DFT results

When B₂NAs in P-6m2, #187 (cell parameters taken from B₂NP) is calculated with rev-vdW-DF2 (remark: doubtful: two programs disagree under rev-vdW-DF2), the calculated E_g is 0.4 eV. When B2 RuAl (under uniaxial strain of -1% in the [111] direction) is calculated with LDA, the density of electronic states g(E) within roughly 0.2 eV on either side of the Fermi level is 0.746 states/eV per atom, the ⟨v_F⟩ is 5.840 10⁵ m/s, the ΔE vs. the undeformed cell is 1.350 meV per atom and the σ_uniaxial (tensile > 0) is -3.619 GPa. We ran r2SCAN on ordered Si₀.₃₇₅Ge₀.₆₂₅ in Pmm2, #25 (+1.5% biaxial strain parallel to (100)) and found that its unit cell dimension a is 3.924 angstrom, its b-axis length is 8.010 angstrom, its unit-cell parameter c is 5.650 angstrom, its D_calc is 4.183 g/cm^3, its average nearest-neighbor distance ⟨d_NN⟩ is 2.415 angstrom and its minimum first-shell distance around Ge is 2.415 angstrom. When cuprostibite (Cu₂Sb) is calculated with PBEsol, the volume per atom is 16 Å³ per atom. Experimentally, Cu2Sb (P4/nmm) has a volume of 16.28 Å³/atom (diffraction). When NbTiSr₂O₆ in P4/mmm, #123 (under uniaxial strain of +1.6% in the [110] direction) is calculated with r2SCAN, the average lateral strain is -0.431 %. We ran GFN1-xTB (tight binding) on ordered MoS₁.₅Se₀.₅ in P3m1, #156 (shear strain of +2.4% between the [11-20] and [0001] directions) (remark: doubtful: it relaxed to a cell whose proportions differ from the given one's by over 8%; without LO-TO splitting) and found that its highest-frequency Γ mode without LO–TO splitting is 398 cm-1. We ran AM05 on ordered TiSi₀.₇₅Ge₀.₂₅ in P2/m, #10 and found that its density of electronic states g(E) within roughly 0.2 eV on either side of the Fermi level is 0.517 states/eV per atom. When SbTaS₄ in P3m1, #156 is calculated with PBEsol (remark: doubtful: it includes the strain energy of another functional's geometry), the ΔH_f is -0.6 eV atom⁻¹. We ran r2SCAN on Au₃KS₂ in C2/m, #12 and found that its calculated E_g is 1.5 eV. When In8P3As5 in Pm (Pm order with 42% unlike pairs) is calculated with LAK (remark: doubtful: it includes the strain energy of another functional's geometry), the ΔH_f is -0.4 eV atom⁻¹. When L12 Ga₃Sc in Pm-3m, #221 is calculated with PBE, the bulk modulus B_0 is 73 GPa. When HfTiCN in R3m, #160 is calculated with PBE, the density of electronic states g(E) within roughly 0.2 eV on either side of the Fermi level is 0.295 states/eV per atom and the ⟨v_F⟩ is 6.634 10⁵ m/s. We ran r2SCAN+D3(BJ) on ReMo₃S₆Se₂ in P3m1, #156 (shear strain of +1.5% between the [1-100] and [11-20] directions) and found that its average nearest-neighbor distance ⟨d_NN⟩ is 2.413 angstrom, its minimum first-shell distance around S is 2.359 angstrom and its maximum distance from S to its first-shell neighbors is 2.415 angstrom. When rocksalt InN in Fm-3m, #225 is calculated with r2SCAN, the volume per atom is 13 Å³ per atom. In the lab, InN (P63mc) shows a volume of 15.39 Å³/atom (diffraction). When AlLiK₄F₈ in C2/m, #12 is calculated with PBE, the volume per atom is 15 Å³ per atom. When MgZn5Te6 in R3 is calculated with MACE-MPA-0 (machine-learned potential), the lowest ω_opt(Γ) (< 0 if imaginary) is 41.38 cm-1.